{"compound": "Rb2O", "space_group": "No. 166", "method": "PET-OMat-S (machine-learned potential)", "average volume per atom [Å^3/atom]": 34.1, "expt.": "Rb2O (Fm-3m): volume = 25.52 Å³/atom (diffraction)"}
{"compound": "MgSO4", "space_group": "No. 82", "method": "DFT-PBEsol", "lowest zone-centre optic mode frequency (negative when imaginary) [1/cm]": 81.24, "mean electronic dielectric constant ε_∞": 1.971, "mean long-wavelength refractive index": 1.404, "linear birefringence (e-ray index minus o-ray index)": 0.003, "expt.": "MgSO4 (rhombic): refractive index = 1.56 (at 589 nm)"}
{"compound": "β-Sn3N4", "space_group": "P63/m", "system": "started as P63", "method": "MACE-MPA-0 (machine-learned potential)", "average volume per atom [Å^3/atom]": 17.1}
{"compound": "Li2PbIn", "space_group": "No. 139", "method": "DFT-PBE", "electronic DOS in a window of about ±0.4 eV centered on the Fermi energy [states/eV per atom]": 0.382, "total energy with respect to the P4/mmm configuration with 67% unlike-atom pairs [meV atom⁻¹]": 3.468}
{"compound": "W2MoTaN4", "space_group": "P3m1", "system": "-3.6% uniaxial strain along [1-100]", "method": "DFT-PBE", "average volume per atom [Å^3/atom]": 10.1}
{"compound": "cubic ZrO2", "space_group": "No. 225", "system": "under 6 GPa", "method": "DFT-PBEsol", "reciprocal of the direction-averaged inverse hole effective mass [m_0]": 0.702}
{"compound": "MoSeTe", "system": "freestanding sheet", "method": "optB88-vdW", "remark": "doubtful", "VBM depth below vacuum [eV]": 5.63}
{"compound": "CdZnGe4O10", "space_group": "No. 38", "method": "PET-OMat-S (machine-learned potential)", "average volume per atom [Å^3/atom]": 11.8}
{"compound": "ScB3N4", "space_group": "No. 12", "system": "in the unit cell of AlB3N4", "method": "rev-vdW-DF2", "mean distance to the closest neighbouring atom [Å]": 1.503, "mean Sc-site bond distance (CN = 3) [Å]": 1.984}
{"compound": "Al5P3As2", "space_group": "No. 119", "method": "PET-MAD-S 1.6 (machine-learned potential)", "ΔE_f [eV/atom]": -0.68}
{"compound": "CdSnSi2O7", "space_group": "No. 5", "system": "(001)-plane biaxial strain: +1.5%, cell clamped out of plane", "method": "DFT-PBE", "effective mass of electrons [m_0]": 0.34}
{"compound": "ScTaV4", "space_group": "No. 216", "method": "PET-OMat-S (machine-learned potential)", "lowest zone-centre optic mode frequency (negative when imaginary) [1/cm]": 67.48}